DFT results

Task: estimate the PBEsol result for In₃V₂Hf₃ (Immm).
Answer: density of states within about 0.2 eV of the Fermi level 1.040 states/eV per atom, shear modulus (Hill average) 37.71 GPa, Young's modulus (Hill average) 102.6 GPa, Poisson's ratio (Hill average) 0.360, longitudinal speed of sound in a polycrystal 4.006 km/s and transverse speed of sound in a polycrystal 1.872 km/s

Q: What does LDA give for HgCd₃S₄ (R3̄m)?
A: The density of states within about 0.2 eV of the Fermi level is 0.323 states/eV per atom.

Q: What does PBEsol give for BaSbAs (P21/m) (+1% uniaxial strain along [001]) (remark: doubtful)?
A: The density of states within about 0.2 eV of the Fermi level is 0.320 states/eV per atom.

Q: What does rev-vdW-DF2 give for NbMo2Te6 (C2/m)?
A: The density of states within about 0.2 eV of the Fermi level is 0.324 states/eV per atom.

Task: estimate the mBEEF result for Sn₂PdIr₂MnTi₂ (P4̄m2).
Answer: density of states within about 0.2 eV of the Fermi level 0.604 states/eV per atom

Q: What does PBEsol give for Zr2Hf2C3N (R-3m)?
A: The density of states within about 0.2 eV of the Fermi level is 0.155 states/eV per atom.

Task: estimate the r2SCAN result for NiCaO₂ (P4/mmm) (at 4 gigapascals).
Answer: density of states within about 0.2 eV of the Fermi level 0.461 states/eV per atom, mean Fermi velocity 2.335 10⁵ m/s, spin polarisation near the Fermi level -57.86 % and largest spin moment on one atom 0.412 μB

Q: What does PBEsol give for CsCl-type GaCo (biaxially strained by +1.5% in the (111) plane, cell otherwise fixed)?
A: The density of states within about 0.2 eV of the Fermi level is 0.731 states/eV per atom, the mean Fermi velocity is 2.565 10⁵ m/s, the energy relative to the unstrained cell is 6.106 meV/atom and the mean in-plane stress, positive in tension is 6.694 GPa.

Q: What does r2SCAN+D3(BJ) give for Sb₂Ga₂Se₃Te₃ (P2/m) (under +1.8% shear between [010] and [100])?
A: The density of states within about 0.2 eV of the Fermi level is 0.331 states/eV per atom, the energy relative to the unstrained cell is 0.808 meV/atom and the shear stress is 0.517 GPa.

Task: estimate the HSE06 result for GaAlPd₅Mg (I4mm).
Answer: density of states within about 0.2 eV of the Fermi level 0.275 states/eV per atom

Q: What does r2SCAN give for TiScN₂ (P4/mmm) (in the ScZrN₂ lattice)?
A: The density of states within about 0.2 eV of the Fermi level is 0.341 states/eV per atom and the mean Fermi velocity is 5.613 10⁵ m/s.

Experimentally, unstrained Ni (Fm-3m) has an ordered moment of 0.6 μB (for Ni, reduced to saturation at 0 K).
Q: What does r2SCAN give for face-centered cubic Ni (+1.5% [111] uniaxial strain)?
A: The density of states within about 0.2 eV of the Fermi level is 1.315 states/eV per atom, the mean Fermi velocity is 3.346 10⁵ m/s, the spin polarisation near the Fermi level is -78.05 %, the largest spin moment on one atom is 0.740 μB, the energy relative to the unstrained cell is 2.388 meV/atom and the uniaxial stress, positive in tension is 5.087 GPa.

Task: estimate the PBEsol result for Fe₃MgO₄ (Pm3̄m) (FM configuration).
Answer: density of states within about 0.2 eV of the Fermi level 0.697 states/eV per atom, spin polarisation near the Fermi level -88.37 % and largest spin moment on one atom 3.590 μB

Task: estimate the r2SCAN result for PbHgCu₂SeTe₃ (Cm) (in the Cu₂HgGeSeTe₃ lattice).
Answer: density of states within about 0.2 eV of the Fermi level 0.155 states/eV per atom

Q: What does BLYP give for Ru3NiAl4 (Cmmm) (+1.6% uniaxial strain along [001], other dimensions held)?
A: The density of states within about 0.2 eV of the Fermi level is 0.494 states/eV per atom.

Task: estimate the LDA result for NiPtAl2 (P4/mmm) (+1.5% shear strain between [100] and [001]).
Answer: density of states within about 0.2 eV of the Fermi level 0.403 states/eV per atom, mean Fermi velocity 6.765 10⁵ m/s, energy relative to the unstrained cell 1.012 meV/atom and shear stress 1.697 GPa

Task: estimate the PBEsol result for TiPd2Ag4 (C2/m).
Answer: density of states within about 0.2 eV of the Fermi level 0.483 states/eV per atom

Task: estimate the PBEsol result for SnPd₃ (Fm3̄m) (in the Li₃Sn lattice).
Answer: density of states within about 0.2 eV of the Fermi level 0.468 states/eV per atom, mean Fermi velocity 7.594 10⁵ m/s, elastic constant C11 97.06 GPa, elastic constant C12 114.0 GPa and elastic constant C44 52.50 GPa

Q: What does r2SCAN give for Sc₂PBi (P6₃/mmc)?
A: The density of states within about 0.2 eV of the Fermi level is 0.426 states/eV per atom, the shear modulus (Hill average) is 39.29 GPa, the Young's modulus (Hill average) is 101.2 GPa, the elastic constant C11 is 111.1 GPa, the elastic constant C12 is 46.99 GPa and the elastic constant C13 is 71.74 GPa.

Task: estimate the PBEsol result for InMoNbC (P3̄m1).
Answer: density of states within about 0.2 eV of the Fermi level 0.519 states/eV per atom

Task: estimate the WC result for Al₂Ca (R3̄m) (in the CaSn₂ lattice).
Answer: density of states within about 0.2 eV of the Fermi level 1.060 states/eV per atom and mean Fermi velocity 4.016 10⁵ m/s

Task: estimate the r2SCAN result for ZrNbGe2 (P-6m2) (at 5 GPa).
Answer: density of states within about 0.2 eV of the Fermi level 0.500 states/eV per atom and mean Fermi velocity 5.374 10⁵ m/s

Task: estimate the HSE06 result for Ru₃Ag₂Co₂ (Cm) (remark: doubtful: it relaxed to a cell whose proportions differ from the given one's by over 8%).
Answer: density of states within about 0.2 eV of the Fermi level 0.426 states/eV per atom, spin polarisation near the Fermi level -35.57 % and largest spin moment on one atom 2.261 μB

Task: estimate the GFN1-xTB (tight binding) result for NbS2 (P-6m2) (at 4 GPa) (remark: doubtful: it relaxed to a cell whose proportions differ from the given one's by over 8%).
Answer: density of states within about 0.2 eV of the Fermi level 0.892 states/eV per atom and mean Fermi velocity 2.309 10⁵ m/s

Task: estimate the PBEsol result for Hf3RhFe2Al3 (P-62m).
Answer: density of states within about 0.2 eV of the Fermi level 0.778 states/eV per atom, shear modulus (Hill average) 57.06 GPa, Young's modulus (Hill average) 153.3 GPa, elastic constant C11 234.2 GPa, elastic constant C12 114.8 GPa and elastic constant C13 147.0 GPa

Task: estimate the r2SCAN+rVV10 result for hexagonal Pd₂Si (biaxially strained by +2% in the (101̄0) plane, cell otherwise fixed).
Answer: density of states within about 0.2 eV of the Fermi level 0.209 states/eV per atom, energy relative to the unstrained cell 13.32 meV/atom and mean in-plane stress, positive in tension 7.152 GPa

Task: estimate the PBEsol+U result for MoTa₂O₆ (P3̄1m).
Answer: density of states within about 0.2 eV of the Fermi level 0.386 states/eV per atom, spin polarisation near the Fermi level 18.66 % and largest spin moment on one atom 2.197 μB

Q: What does HSE06 give for AlNiCoTa (F4̄3m) (remark: doubtful: a missing or small moment may come from starting with too little spin, or none)?
A: The density of states within about 0.2 eV of the Fermi level is 0.728 states/eV per atom and the mean Fermi velocity is 2.941 10⁵ m/s.

Q: What does v2-sregTM give for SnFe₅ (P3̄m1) (-4.5% isotropic strain within the (0001) plane)?
A: The density of states within about 0.2 eV of the Fermi level is 0.656 states/eV per atom, the spin polarisation near the Fermi level is -32.64 % and the largest spin moment on one atom is 2.385 μB.

Task: estimate the PBEsol result for V6RuCo (Pm-3) (+1% uniaxial strain along [001]).
Answer: density of states within about 0.2 eV of the Fermi level 0.883 states/eV per atom, energy relative to the unstrained cell 1.308 meV/atom and uniaxial stress, positive in tension 3.483 GPa

Task: estimate the r2SCAN result for Ni₇Fe₂ (P6̄2m) (-1.2% isotropic strain within the (101̄0) plane).
Answer: density of states within about 0.2 eV of the Fermi level 0.787 states/eV per atom, spin polarisation near the Fermi level -64.75 %, largest spin moment on one atom 2.953 μB, energy relative to the unstrained cell 4.112 meV/atom and mean in-plane stress, positive in tension -4.791 GPa

Q: What does PBEsol+SOC give for Au₂Pd₆Cr (C2/m)?
A: The density of states within about 0.2 eV of the Fermi level is 1.226 states/eV per atom, the largest spin moment on one atom is 2.935 μB and the largest orbital moment on one atom, in size is 0.061 μB.